First-principles data

formula	symmetry	functional	E$_{f}$ [eV per atom]	measured
cubic perovskite potassium niobate	-	SevenNet-0+D3(BJ) (machine-learned potential)	-2.53	KNbO3 (orthorhombic perovskite, Amm2): formation enthalpy = -1336 kJ/mol (powder, 298 K, oxide melt solution calorimetry with thermochemical cycle)
VSi	Cmmm	AM05	-0.44	-